First-principles data

- Cu3 Sn1 (space group P6₃/mmc): PET-MAD-S 1.6 (machine-learned potential) volume per atom 14.1 Å^3/atom; vs measured: Cu3 Sn1 (Cmcm): volume = 14.29 Å³/atom (293 K, diffraction)
- MgCoO2 (space group Pc), neutral Mg vacancy, 32-atom cell, from the pure elements: r2SCAN (remark: doubtful: it includes the strain energy of another functional's geometry) defect formation enthalpy ΔHf 5.36 eV